At the DFT-HSE06 level, monoclinic InSbS₄ (P2/m) shows a calculated E_g^dir of 1.35 eV and a calculated band gap with SOC of 0.99 eV. According to DFT-HSE06, monoclinic sodium zinc orthophosphate (P2₁/c) has a calculated E_g^dir of 5.96 eV. According to DFT-HSE06, calcioaravaipaite (Ca₂PbAlF₉) has a calculated E_g^dir of 7.41 eV. At the r²SCAN+rVV10 level, hatchite (TlAgPbAs₂S₅) shows a calculated E_g^dir of 1.84 eV. According to DFT-HSE06, In3GaO6 (R-3) has a calculated E_g^dir of 3.12 eV, a D_calc of 6.97 g/cm^3 and an energy above the convex hull of competing phases of 26 meV/atom. At the DFT-HSE06 level, tetragonal ordered Mg₀.₄Cd₀.₂Zn₀.₄Se (I4̄m2) shows a calculated E_g^dir of 2.49 eV. According to DFT-r2SCAN, hexagonal WSi2 (P6222) has a calculated E_g^dir of 0.83 eV. According to DFT-HSE06, orthorhombic RbCdHfF₇ (rubidium cadmium hafnium fluoride) (Cmcm) has a calculated E_g^dir of 7.44 eV. At the r²SCANh level, Ag2Ga2TeS3 (C2) shows a calculated E_g^dir of 1.97 eV, a calculated band gap with SOC of 1.94 eV, a D_calc of 5.11 g/cm^3 and an energy above the convex hull of competing phases of 26 meV/atom. According to DFT-HSE06, CdTi2O5 (Cmcm) has a calculated E_g^dir of 4.35 eV and a calculated band gap with SOC of 4.23 eV. According to DFT-HSE06, germanium disulphide-II has a calculated E_g^dir of 3.82 eV. At the DFT-HSE06 level, trigonal YAlTeO₆ (P3̄1c) shows a calculated E_g^dir of 5.83 eV. According to DFT-HSE06, tetragonal ordered Mg₀.₅Cd₀.₅SnP₂ (I4̄) has a calculated E_g^dir of 1.72 eV. According to DFT-HSE06, monoclinic Cu₂ZnGeTeS₃ (Cm) has a calculated E_g^dir of 1.17 eV. At the DFT-HSE06 level, monoclinic Na₂PdF₄ (sodium palladium fluoride) (P2₁/c) shows a calculated E_g^dir of 3.67 eV and a calculated band gap with SOC of 3.61 eV. According to DFT-HSE06, cubic ordered Ga₀.₇₅Al₀.₂₅Sb (P4̄3m) has a calculated E_g^dir of 1.09 eV. At the DFT-HSE06 level, tetragonal Rb₂GeTe₅ (I4/mcm) shows a calculated E_g^dir of 0.87 eV and a calculated band gap with SOC of 0.80 eV. At the DFT-HSE06 level, LuMoO4 (P2/c) shows a calculated E_g^dir of 1.82 eV. In experiments on Cu2HgGeTe4 (I-42m), the density is 6.743 g/cm³ (tetragonal, calculated from X-ray cell). At the DFT-HSE06 level, stannite Cu₂HgGeTe₄ shows a calculated E_g^dir of 0.42 eV, a D_calc of 6.56 g/cm^3 and an energy above the convex hull of competing phases of -13 meV/atom. At the DFT-HSE06 level, rhombohedral iridium(III) fluoride (R3̄c) shows a calculated E_g^dir of 3.44 eV and a calculated band gap with SOC of 3.18 eV. Experiment gives Bi2O2(TeO3) (Aem2) a band gap of 3.21 eV. At the DFT-HSE06 level, smirnite (Bi₂O₂(TeO₃)) shows a calculated E_g^dir of 3.22 eV. According to DFT-r2SCAN, monoclinic Pb₃TiO₅ (lead titanium oxide) (P2₁/m) has a calculated E_g^dir of 2.83 eV. At the DFT-HSE06 level, rhombohedral strontium orthoborate (R3̄c) shows a calculated E_g^dir of 6.32 eV. At the DFT-HSE06 level, triclinic Ag₈MnSb₇S₈ (P1) shows a calculated E_g^dir of 0.29 eV. At the DFT-HSE06 level, AgTaWO6 (R3) shows a calculated E_g^dir of 3.12 eV. At the DFT-HSE06 level, thortveitite-type YPS shows a calculated E_g^dir of 6.60 eV. At the DFT-HSE06 level, monoclinic LuTa₃O₉ (lutetium tantalum oxide) (P2₁/m) shows a calculated E_g^dir of 4.28 eV and a calculated band gap with SOC of 4.10 eV. Experimentally, AgAsS2 (phase not stated) has a smallest direct gap of 2.14 eV (293 K, photoconductivity spectral maximum) and a band gap of 1.95 eV. According to DFT-HSE06, rhombohedral AgAsS₂ (R3̄) has a calculated E_g^dir of 2.48 eV and a calculated band gap with SOC of 2.33 eV. According to DFT-HSE06, orthorhombic silicon nitride imide (Cmc2₁) has a calculated E_g^dir of 6.90 eV. According to DFT-HSE06, tetragonal SrCa₂F₆ (strontium calcium fluoride) (I4/mmm) has a calculated E_g^dir of 9.32 eV. At the DFT-r2SCAN level, tetragonal Li₄CoH₅ (lithium cobalt hydride) (I4/m) shows a calculated E_g^dir of 1.36 eV. Experiment gives SrCrO4 (P21/c) an optical gap of 2.45 eV (taken as an indirect gap, at an unstated temperature, by optical absorption, on a single crystal). According to DFT-HSE06, SrCrO4 (I41/a) has a calculated E_g^dir of 3.93 eV and a calculated band gap with SOC of 3.85 eV.